First-principles data

AgCuPS4 (space group I-4) by r²SCAN+rVV10 => computed band-gap energy 0.00 eV
HfLa2CaO6 (space group R3, No. 146) by DFT-PBEsol => computed band-gap energy 4.43 eV
MgThBr6 (space group C2/m) by optB86b-vdW => computed band-gap energy 3.48 eV
ZnCoTi (space group Cmcm, No. 63), constrained to the ZrCoZn lattice by DFT-HSE06 => computed band-gap energy 0.00 eV
ZnMgCd4Se5Te (space group Cm, No. 8) by DFT-HSE06 => computed band-gap energy 1.65 eV
tetragonal Ru2Ge3, +3% (001) biaxial strain by DFT-HSE06 => computed band-gap energy 0.53 eV; vs expt.: unstrained Ru2Ge3 (high-temperature, P-4c2): band gap 0.34 eV (thermal gap)
InGa4PBi4 (space group R3m), on the lattice of InGa4PSb4 by DFT-HSE06 => computed band-gap energy 0.00 eV
InAg5 (space group P-6m2, No. 187) by DFT-HSE06 => computed band-gap energy 0.00 eV
TaCo2Al2 (space group Fmmm) by DFT-PBEsol => computed band-gap energy 0.00 eV
ZnMg3O4 (space group Imm2, No. 44), pressure: 12 GPa by DFT-HSE06 => computed band-gap energy 4.55 eV
WV (space group Amm2, No. 38), constrained to the TiW lattice by HSEsol => computed band-gap energy 0.00 eV
AlGaBSb3 (space group Imm2, No. 44) by DFT-PBEsol => computed band-gap energy 0.00 eV
BaPBiO6 (space group P312, No. 149), constrained to the BaVBiO6 lattice by r²SCAN+D3(BJ)-ATM => computed band-gap energy 1.15 eV
CdMgSi2As4 (space group I-4, No. 82), uniaxial ε_[110] = +2.4%, ε⊥ = 0 by DFT-HSE06 => computed band-gap energy 1.74 eV
HfPtSi (space group F-43m), at 7.5 GPa by RS-DDH => computed band-gap energy 1.67 eV
FeC4O4 (space group Ibam) by DSH => computed band-gap energy 5.02 eV
Al3Cu2Rh (space group P4/mmm, No. 123) by DFT-PBEsol => computed band-gap energy 0.00 eV
PtCu2Ti (space group P4mm, No. 99) by MS2 => computed band-gap energy 0.00 eV
Mn (space group Fm-3m) by LAK => computed band-gap energy 0.00 eV; vs expt.: Mn (P4132): band gap 0 eV (a metal, no gap)
AgY2Li (space group P4/mmm, No. 123) by DFT-HSE06 => computed band-gap energy 0.00 eV
D022 vanadium trialuminide, -0.5% (110) biaxial strain by DFT-HSE06 => computed band-gap energy 0.00 eV
HgAg2SiS2Se2 (space group Fmm2, No. 42) by DD-RSH-CAM+SOC => computed band-gap energy 1.30 eV
H2CdO2 (space group Cm), +3% biaxial strain in the (001) plane by BEEF-vdW => computed band-gap energy 1.84 eV; vs expt.: H2CdO2 (P-3m1): band gap 4.45 eV (nanostructure, 40 nm, optical absorption)
GaMnSi (space group P4/nmm, No. 129) by DFT-r2SCAN => computed band-gap energy 0.74 eV